CaCd2As2 [P-3m1], +3% biaxial strain in the (0001) plane, other dimensions held
functional: DFT-PBE
remark: without LO-TO splitting
highest Γ-point phonon frequency: 165 cm⁻¹

Ge2BiSbTe5 [R3m]
functional: r2SCAN+rVV10
remark: doubtful: it includes the strain energy of another functional's geometry
formation enthalpy: -0.11 eV per atom

GeSi2N4 [No. 160], under 2.5 GPa
functional: DFT (LDA)
atomic volume: 8.6 Å³/atom

Rb2VFeF8 [P2/c]
functional: PBE+U
formation enthalpy: -3.04 eV per atom

SnSi4C5 [No. 160]
functional: PET-OMat-S (machine-learned potential)
B0: 179 GPa

In4P3As [No. 38], [100]–[001] shear strain: +4.5%
functional: mBJ
calculated Eg: 0.90 eV

NaH (sodium hydride) [No. 225], -1% (001) biaxial strain
functional: DFT (LDA)
atomic volume: 12.7 Å³/atom
experiment: unstrained NaH (Fm-3m): volume 14.53 Å³/atom (diffraction)

Pb6SnSe7 [No. 139], under uniaxial strain of -2% in the [001] direction
functional: DFT-PBE
a: 4.390 Å
cell parameter along the c axis: 42.51 Å
ρ: 7.761 g/cc
avg. NN distance rNN: 3.023 Å
minimum distance from Se to its nearest neighbors: 2.978 Å
distance from selenium to the furthest atom in its first coordination sphere: 3.105 Å

InLiO [No. 123], -0.75% (001) biaxial strain
functional: SevenNet-l3i5 (machine-learned potential)
atomic volume: 13.3 Å³/atom

orthorhombic lanthanum yttrium oxide, initial structure: Pnma
functional: DFT-PBE
atomic volume: 15.5 Å³/atom

In3GaSe3S [P3m1]
functional: DFT (LDA)
electron effective mass: 0.08 m0

CsRbZrCl6 [F-43m]
functional: DFT (LDA)
atomic volume: 27.1 Å³/atom